scandium tantalate (P$\bar{4}$m2), on the lattice of VTaO4 by MS2 (remark: doubtful) → CBM effective mass 0.66 m₀
ordered W$_{0.5}$Mo$_{0.5}$S$_{1.75}$Se$_{0.25}$ (Pm), -1.5% biaxial strain in the (001) plane by PBE+D3(BJ) → unit-cell parameter a 5.407 Å, b 3.122 Å, lattice parameter c 12.36 Å, ρ 6.941 g/cm^3, average nearest-neighbour interatomic distance 2.403 Å, d$_{min}$(Se–first shell) 2.510 Å
ordered W$_{0.5}$Mo$_{0.5}$O$_3$ (Pm), +2.4% biaxial strain in the (001) plane by rev-vdW-DF2 → average volume per atom 12.9 Å³/atom
MgSnZn$_2$O$_4$ (P$\bar{4}$2m), at 4 GPa by WC (remark: doubtful) → CBM effective mass 0.40 m₀
Zr$_2$Al (I4/mcm), +1% biaxial strain in the (001) plane by r²SCAN → DOS near E$_F$ (about ±0.2 eV) 1.042 states/eV per atom, energy relative to the unstrained structure 2.107 meV/atom, avg. in-plane stress (+ = tension) 1.220 GPa
Ge$_2$Y$_2$Te$_5$ (P$\bar{3}$m1), -1.5% uniaxial strain along [1-100] by rev-vdW-DF2 → calculated minimum vertical band gap 0.909 eV
Sn$_2$Ge$_5$Si$_5$ (P3m1), +1% uniaxial strain along [11-20] by PBE → mean strain normal to the load axis -0.202 %
TaNbC2 (P-6m2), -1.6% biaxial strain in the (0001) plane by LDA → DOS near E$_F$ (about ±0.2 eV) 0.744 states/eV per atom, average Fermi velocity 3.689 10⁵ m/s, energy relative to the unstrained structure 12.03 meV/atom, avg. in-plane stress (+ = tension) -10.92 GPa
Mg$_2$PBr (R3m) by r²SCAN (remark: doubtful: it includes the strain energy of another functional's geometry) → ΔE$_f$ -0.94 eV per atom
CsPdFeF5 (Imma) by PBE+U → average volume per atom 17.7 Å³/atom
InBP$_2$ (R3m), -1% biaxial strain in the (0001) plane by PBE → DOS near E$_F$ (about ±0.2 eV) 0.082 states/eV per atom
nitratine (sodium nitrate) (R$\bar{3}$c) by PBEsol (remark: without LO-TO splitting) → highest optical phonon frequency at Γ 1412 cm⁻¹; vs measured: NaNO3 (R-3c): highest zone-centre phonon = 1384 cm⁻¹ (powder, film, micro-Raman)
InAlAsN (Pmm2), +1.5% biaxial strain in the (001) plane, other dimensions held by PBE → average Fermi velocity 7.238 10⁵ m/s, energy relative to the unstrained structure 4.529 meV/atom, avg. in-plane stress (+ = tension) 2.664 GPa
ordered Cd$_{0.5}$Hg$_{0.25}$Zn$_{0.25}$Se (P3m1) by r²SCAN → CBM effective mass 0.06 m₀
HfSnO$_4$ (R$\bar{3}$m), at 20 GPa by SevenNet-l3i5 (machine-learned potential) → average volume per atom 10.3 Å³/atom
cubic Laves phase Au$_2$Na, +0.75% uniaxial strain along [110] by PBE → average volume per atom 20.9 Å³/atom; vs measured: unstrained Au2Na (Fd-3m): volume = 20.16 Å³/atom (diffraction)
PtNiGeSi (Pm), +2.4% biaxial strain in the (001) plane by PBE → average volume per atom 14.9 Å³/atom
Rb$_2$SeCl$_3$I$_3$ (R3m), at 6 GPa by PBEsol → average volume per atom 27.5 Å³/atom
sodium bismuth sulfide (R$\bar{3}$m), at 3 GPa by GW (G0W0@PBE) → calculated energy band gap 2.15 eV; vs measured: NaBiS2 (alloy, Fm-3m): band gap = 1.4 eV (nanostructure, optical absorption)
Se (P3121) by r²SCAN+D4 (remark: doubtful: it relaxed to a cell whose proportions differ from the given one's by over 8%) → G$_{VRH}$ 10.04 GPa, E$_{VRH}$ 25.43 GPa, c$_{11}$ 18.97 GPa, c$_{12}$ 7.19 GPa, c$_{13}$ 18.32 GPa; vs measured: shear modulus = 6.46 GPa (gray), Young's modulus = 23.4 GPa (trigonal, isotropic value calculated from elastic data), C11 = 19.8 GPa (at room temperature, on a single crystal), C12 = 6.6 GPa (single crystal), C13 = 26.2 GPa (hexagonal, single crystal, 300 K)
1T-PtSe2 (P-3m1), -2% biaxial strain in the (0001) plane by optB88-vdW (remark: doubtful: it relaxed to a cell whose proportions differ from the given one's by over 8%) → lowest q = 0 optical phonon frequency ν$_{opt}$ (minus sign if imaginary) 166.7 cm⁻¹
Ta$_3$Nb$_4$WC$_4$ (P3m1) by PBE → DOS near E$_F$ (about ±0.4 eV) 0.392 states/eV per atom
KScTi$_2$O$_6$ (P4/mmm) by SevenNet-l3i5 (machine-learned potential) → lowest q = 0 optical phonon frequency ν$_{opt}$ (minus sign if imaginary) -272.0 cm⁻¹
ordered Ga$_{0.75}$Al$_{0.25}$As$_{0.5}$P$_{0.5}$ (P3m1) by PET-MAD-S 1.6 (machine-learned potential) → ΔE$_f$ -0.51 eV per atom